Calculated properties

AgSbAs (space group P213), at 1 GPa by r²SCAN → atomic volume 22.9 Å³/atom
Sc2Ni6B (space group Fm-3m, cubic) by HSE12s → atomic volume 11.7 Å³/atom
ZrSnO4 (space group Pmmm) by HSE → atomic volume 12.4 Å³/atom
La3LuNi4Sn2 (space group Amm2, orthorhombic) by r²SCAN → atomic volume 21.5 Å³/atom
Co3NiGe4 (space group C2/m, monoclinic) by r2SCAN+rVV10 → atomic volume 12.9 Å³/atom
ordered In0.5Ga0.5P0.5As0.5 (space group Pmm2, orthorhombic), -1.6% biaxial strain in the (001) plane by PET-OMAD-S (machine-learned potential) → atomic volume 23.6 Å³/atom
B3Al5As3Bi5 (space group R3m, rhombohedral) by GGA-PBEsol → atomic volume 24.2 Å³/atom
MoO3-II (space group P2_1/m, monoclinic), -0.5% biaxial strain in the (001) plane by DFT-LDA → atomic volume 11.8 Å³/atom; vs experiment: unstrained MoO3 (Pnma): volume 12.69 Å³/atom (diffraction)
LaCuGa3 (space group I4mm, tetragonal), -1% uniaxial strain along [110] by r²SCAN → atomic volume 19.0 Å³/atom; vs experiment: unstrained LaCuGa3 (I4mm): volume 19.17 Å³/atom (293 K, diffraction)
Fe6In2N (space group Fm-3m, cubic) by MACE-MPA-0 (machine-learned potential) → atomic volume 12.5 Å³/atom
Sr2HfBiO6 (space group P-1) by SevenNet-0 (machine-learned potential) → atomic volume 15.1 Å³/atom
CsRb2IrO4 (space group I-4m2, tetragonal) by SevenNet-0 (machine-learned potential) → atomic volume 22.3 Å³/atom
Sc2GeCl2 (space group R-3m, rhombohedral) by vdW-DF3-opt2 → atomic volume 21.9 Å³/atom
MnFe4Co2Ni (space group I4/mmm) by r²SCAN → atomic volume 11.6 Å³/atom
Al2SnTe (space group I-42d, tetragonal) by WC → atomic volume 30.4 Å³/atom
Ga5Bi2AsSb2 (space group I-4m2, tetragonal) by GGA-PBEsol → atomic volume 28.5 Å³/atom